Crystal & Symmetry & System & Theory & Remark & Result & experiment \\
\hline
Zr6N & P-31m & -0.5% uniaxial strain along [11-20] & SevenNet-0 (machine-learned potential) & - & V/N 21.2 Å³/atom & - \\
Mn$_{6}$ZnSn & No. 6 & under an applied pressure of 8 GPa & DFT-PBEsol & - & V/N 12.0 Å³/atom & - \\
Tl$_{2}$ZnF$_{4}$ & No. 139 & (001) biaxial strain, ε$_{∥}$ = +2%, ε$_{⊥}$ = 0 & HSE06+BSE & - & optical transition energy (median) 6.620 eV & - \\
FePt$_{2}$Ni & No. 123 & - & PBEsol+SOC & - & magnetic moment per atom 0.96 Bohr magnetons per atom & - \\
ordered NiGe$_{0.5}$Si$_{0.5}$ & No. 129 & (001) in-plane biaxial strain of -1.5% & DFT-PBEsol & - & unit-cell edge length c 9.643 Å; calculated density 7.646 g/cc; average nearest-neighbor distance ⟨d$_{NN}$⟩ 2.340 Å; min. Ge–1NN distance 2.404 Å; maximum first-shell Ge–neighbour separation r$_{max}$ 2.765 Å; strain perpendicular to the (001) plane 1.125 % & - \\
Pt & No. 225 & - & DFT-PBEsol & - & V/N 15.1 Å³/atom & volume = 15.09 Å³/atom (diffraction) \\
C$_{22}$H$_{24}$O$_{4}$ & No. 2 & - & rVV10 & doubtful: the cell isn't fully relaxed & calculated E$_{gap}$ 2.42 eV & - \\
Ta$_{6}$VCrMn$_{8}$ & No. 139 & - & DFT-r2SCAN & - & enthalpy of formation -0.03 eV/atom & - \\
ZrVS$_{2}$Se$_{2}$ & No. 164 & - & r²SCAN+rVV10 & - & calculated E$_{gap}$ 0.00 eV & - \\
C4H10N4O2 & P21/c & - & rVV10 & doubtful & CBM effective mass 2.72 m_e & - \\
LaCoPbN & No. 129 & - & DFT-PBEsol & - & N(E) within ~0.2 eV of E$_{F}$ 0.850 states/eV per atom; spin polarization near E$_{F}$ -59.32 %; largest local magnetic moment (spin contribution) 0.522 μ_B & - \\
NbTaS$_{2}$Se$_{2}$ & No. 12 & - & HSE06+D3(BJ) & - & calculated E$_{gap}$ 0.00 eV & - \\
Nb8Mo6FeNi & Fmmm & at 9 GPa & DFT-r2SCAN & - & V/N 15.5 Å³/atom & - \\
Ga$_{4}$Al$_{2}$P$_{3}$As$_{3}$ & No. 6 & [100] axis strained by +3.6%, remaining dimensions unchanged & HSE06@PBE & - & calculated E$_{gap}$ 1.66 eV & - \\
C$_{6}$H$_{4}$BrNO$_{3}$ & No. 14 & under an applied pressure of 2 GPa & optPBE-vdW & - & calculated E$_{g}$ (direct) 1.466 eV & - \\
Ga$_{5}$AlP$_{2}$As$_{4}$ & No. 25 & +5.4% shear, axes [010] and [001] & DFT-PBEsol & - & CBM effective mass 0.16 m_e & - \\